With HSE06 hybrid DFT, we obtain for Cs2WO4 [Pnma, No. 62] a calculated band gap of 6.56 eV.
Calculations on CaCdHf2O6 [P21/m, No. 11] with HSE06 hybrid DFT yield a calculated band gap of 5.02 eV.
With HSE06 hybrid DFT, we obtain for BaHg2S3 [C2] a calculated band gap of 3.11 eV.
Calculations on Nowotny–Juza LiZnAs with G0W0 with spin-orbit coupling yield a calculated band gap of 1.62 eV. Measurements on it find a band gap of 1.51 eV (300 K, optical absorption edge).